DFT results

N2O in Pnma, 4 GPa; DFT (LDA); average volume per atom 10.9 Å^3/atom
Sn2Ge4Se2Te3S in Cm; DFT-r2SCAN; average volume per atom 27.3 Å^3/atom
BaRbAs in F-43m; DFT-r2SCAN; average volume per atom 42.0 Å^3/atom
NiSi2 in Fm-3m; GAM; average volume per atom 12.6 Å^3/atom; vs measured: volume 13.17 Å³/atom (diffraction)
SnGeAs2 in I-42d; PET-OMat-S (machine-learned potential) (remark: doubtful: it relaxed to a cell whose proportions differ from the given one's by over 8%); average volume per atom 26.5 Å^3/atom
InZr3 in P6_3/mmc; AM05; average volume per atom 21.7 Å^3/atom; vs measured: InZr3 (Pm-3m): volume 22.18 Å³/atom (diffraction)
Li2CsF3 in Immm; PET-MAD-S 1.6 (machine-learned potential); average volume per atom 13.4 Å^3/atom
Sn2Ge3SSe4 in R3m; DFT-PBEsol; average volume per atom 23.1 Å^3/atom